First-principles data

Q: What does BLYP give for alpha-Tl?
A: The K0 is 18 GPa.
In experiments on it, the bulk modulus is 37 GPa (298 K).

Task: estimate the DFT (PBE) result for orthorhombic PbVO2(SeO3)F [No. 61].
Answer: mean atomic volume 15.3 Å^3/atom
When it is measured, the volume is 14.46 Å³/atom (293 K, diffraction).

Q: What does HSEsol give for monoclinic K2Si2O5 [No. 9]?
A: The ΔHf is -2.68 eV/atom.
Experimentally, K2Si2O5 (Cc) has a formation enthalpy of -2508.7 kJ/mol, or -2.889 eV/atom (monoclinic, 298 K).

Q: What does r2SCAN+D4 give for trigonal PtSe2 [No. 164] (remark: the same as without the splitting, since it is a metal in r²SCAN+D4)?
A: The ω_max(Γ) with LO-TO splitting is 229 cm⁻¹.

Q: What does DFT (PBEsol) give for OsO4 [C2/c]?
A: The mean atomic volume is 18.1 Å^3/atom.
Experimentally, OsO4 (C2) has a volume of 16.43 Å³/atom (diffraction).

Task: estimate the HSE06 hybrid DFT result for beta-Bi2Mo2O9 (remark: without LO-TO splitting).
Answer: highest optical phonon frequency at Γ 970 cm⁻¹

Q: What does optB88-vdW give for L21 Ni2ZrAl?
A: The spin magnetic moment of Ni is 0.00 μ_B.

Q: What does r2SCAN meta-GGA give for Y5Pb3 [P63/mcm]?
A: The ΔHf is -0.74 eV/atom.
Experiment gives it a formation enthalpy of -518.4 kJ/mol (high-temperature direct synthesis calorimetry).

Q: What does r2SCAN meta-GGA give for scheelite-type NaIO4 (remark: of the electrons alone, at long wavelengths)?
A: The real part of the refractive index is 1.72 and the optical anisotropy Δn is 0.0467.
Experiment gives it a refractive index of 1.705 (powder, at 589 nm, in the basal plane, grain immersion in white light).

Task: estimate the r2SCAN+D3 result for CoP2 [P21/c].
Answer: ΔHf -0.57 eV/atom

Task: estimate the r2SCAN meta-GGA result for hexagonal GdAgGe [No. 189].
Answer: ΔHf -0.68 eV/atom

Q: What does optB88-vdW give for ZB InAs?
A: The sound velocity, longitudinal is 3.92 km s⁻¹, the transverse sound velocity vt is 2.14 km s⁻¹ and the Debye temperature θD is 228 K.
Measurements on it find a longitudinal speed of sound of 4.2 km/s, a transverse speed of sound of 2.35 km/s and a Debye temperature of 249 K (sphalerite, 0 K).

Q: What does revPBE give for pyrite-type RuSe2?
A: The length of lattice vector a is 6.026 Å.
In experiments on it, a = 5.93 Å (C2 (pyrite type), diffraction).

Task: estimate the vdW-DF2 result for orthorhombic PrPt [No. 62].
Answer: mean atomic volume 27.2 Å^3/atom

Task: estimate the BEEF-vdW result for orthorhombic LaNi12B6 [No. 36].
Answer: net magnetization 0.00 μB/atom

Task: estimate the r2SCAN+rVV10 result for orthorhombic LuNiSi3 [No. 65].
Answer: mean atomic volume 15.5 Å^3/atom

Q: What does MS2 give for tetragonal Cr5Ge3 [No. 140]?
A: The spin magnetic moment of Cr is 2.51 μ_B.

Task: estimate the HSE06 hybrid DFT result for Sr2Nb2O7 [Cmc21].
Answer: mean atomic volume 13.9 Å^3/atom
Experiment gives it a volume of 13.58 Å³/atom (diffraction).

Q: What does DFT (PBE) give for tetragonal LaB4 [No. 127]?
A: The mean atomic volume is 11.2 Å^3/atom.
As measured, LaB4 (P4/mbm) has a volume of 11.21 Å³/atom (diffraction).

Task: estimate the HSEsol result for orthorhombic CsCeCdSe3 [No. 63] (remark: in its own antiferromagnetic order).
Answer: net magnetization 0.00 μB/atom

Q: What does SCAN give for half-Heusler MnPtSn [No. 216]?
A: The mean atomic volume is 19.6 Å^3/atom.
Experiment gives it a volume of 20.48 Å³/atom (diffraction).

Q: What does MS2 give for triclinic K2Mn(SO4)2·2H2O [No. 2] (remark: in its own antiferromagnetic order)?
A: The net magnetization is 0.00 μB/atom.

Q: What does rev-vdW-DF2 give for Heusler Ru2VSi (remark: in its own antiferromagnetic order)?
A: The net magnetization is 0.00 μB/atom.

Q: What does r2SCAN meta-GGA give for 1T-ZrS2 [P-3m1] (on the r2SCAN+D4 structure) (remark: of the electrons alone, at long wavelengths)?
A: The real part of the refractive index is 2.81 and the optical anisotropy Δn is 0.871.
As measured, it has a refractive index of 1.74 (at 589 nm, least principal value).

Q: What does DFT (PBEsol) give for YbPO4 [I41/amd]?
A: The ΔHf is -2.81 eV/atom.
Experiment gives it a formation enthalpy of -1937 kJ/mol (powder, 298 K, oxide-melt drop solution calorimetry).

Task: estimate the HSE06+D3 result for cubic NdB6 [No. 221].
Answer: c33 514 GPa, c44 74.7 GPa and c66 74.7 GPa
Experimentally, NdB6 (Pm-3m) has a C44 of 59 GPa (single crystal, 200 K, ultrasonic).

Task: estimate the r2SCAN-L result for perovskite KCoF3 [Pm-3m].
Answer: calculated energy band gap 1.42 eV

Q: What does BLYP give for orthorhombic CaSiN2 [No. 61]?
A: The length of lattice vector a is 5.229 Å, the cell parameter along the b axis is 10.397 Å and the c-axis length is 14.886 Å.
In the lab, it shows a = 5.123, b = 10.207, c = 14.823 Å (150 K, X-ray diffraction, on the paper's own axes).

Q: What does r2SCAN0 give for åkermanite (Ca2MgSi2O7)?
A: The c33 is 171 GPa, the c44 is 30.1 GPa and the c66 is 66.7 GPa.
Measurements on it find a C33 of 151 GPa (295 K, piezoelectric resonance), a C44 of 30 GPa (295 K, piezoelectric resonance) and a C66 of 54 GPa (295 K, piezoelectric resonance).

Q: What does PBE0 give for franklinite (ZnFe2O4)?
A: The effective isotropic shear modulus μ is 79.2 GPa, the E_iso is 208 GPa, the Poisson coefficient ν in the isotropic approximation is 0.315, the c11 is 261 GPa, the c12 is 150 GPa and the c13 is 150 GPa.
Experiment gives ZnFe2O4 (Fd-3m) a shear modulus of 62.5 GPa (single crystal, Hill average of ultrasonic elastic constants of Watanabe et al.), a C11 of 233.8 GPa (single crystal, 0 K, ultrasound velocity) and a C12 of 148.4 GPa (ultrasonic phase comparison).

Q: What does BEEF-vdW give for rhombohedral B4C [R-3m]?
A: The ΔHf is -0.04 eV/atom.
Experimentally, B4C (R-3m) has a formation enthalpy of -71.13 kJ/mol, or -0.1474 eV/atom (298 K).

Q: What does r2SCAN meta-GGA give for tetragonal LuNi2B2C [No. 139]?
A: The effective isotropic shear modulus μ is 83.9 GPa, the E_iso is 221 GPa, the Poisson coefficient ν in the isotropic approximation is 0.319, the c11 is 305 GPa, the c12 is 173 GPa and the c13 is 135 GPa.
As measured, it has a C11 of 293.9 GPa (77 K, ultrasonic phase method) and a C12 of 163.4 GPa (77 K, ultrasonic phase method).